DFT results

formula	space group	functional	result	lab value
ZrCuAs	P63/mmc	DFT (r2SCAN)	density 7.72 g/cm³; formation energy ΔEcp relative to the most competing phases 178 meV atom⁻¹; cohesion energy 4.86 eV per atom; density of states at the Fermi level 0.23 per eV per atom	-
Mn2Fe2Ge (manganese iron germanide)	Cmcm, No. 63	DFT (r2SCAN)	formation energy from the elements -0.05 eV per atom	-
CoMnF6 (cobalt manganese fluoride)	C2, No. 5	r²SCAN+U	calculated band gap 1.17 eV	-
LiMnO2 (lithium manganese oxide)	P21, No. 4	r²SCAN+U+rVV10	formation energy from the elements -2.12 eV per atom	LiMnO2 (Pmmn): formation enthalpy -839.4 kJ/mol (powder, 300 K)
Fe3Cr5O12	R3	DFT (r2SCAN)	average volume per atom 9.8 Å^3/atom	-
NdCu3FeTi3O12	R-3	r²SCAN+U	average volume per atom 10.3 Å^3/atom	-
Ba2CeF8 (barium cerium fluoride)	I4/mmm, No. 139	DFT (r2SCAN)	density 4.28 g/cm³; formation energy ΔEcp relative to the most competing phases 43 meV atom⁻¹; cohesion energy 5.47 eV per atom	-
Ca2MnWO6	P21/c	PBEsol+DMFT at 600 K	magnetic-ion contribution to the states at the poorer edge of the DMFT gap (0 if there is no gap or a wide band sets it) 1 %; site-averaged persistent magnetic moment μ_Mn in DMFT 4.8 μ_B	-
Fe2VS3 (iron vanadium sulfide)	C2/c, No. 15	DFT (r2SCAN)	net magnetization 0.00 μB/atom	-
Co1 Na2 O8 P2 Sr1	P21/c, No. 14	r²SCAN+U	calculated direct gap Eg^dir 3.66 eV	-
LiV2S4 (lithium vanadium sulfide)	Pnnm, No. 58	DFT (r2SCAN)	density 3.38 g/cm³; formation energy ΔEcp relative to the most competing phases 16 meV atom⁻¹; cohesion energy 4.47 eV per atom; density of states at the Fermi level 0.33 per eV per atom	-
SrMg2MnH8 (strontium magnesium manganese hydride)	P-3m1, No. 164	DFT (r2SCAN)	calculated direct gap Eg^dir 1.14 eV	-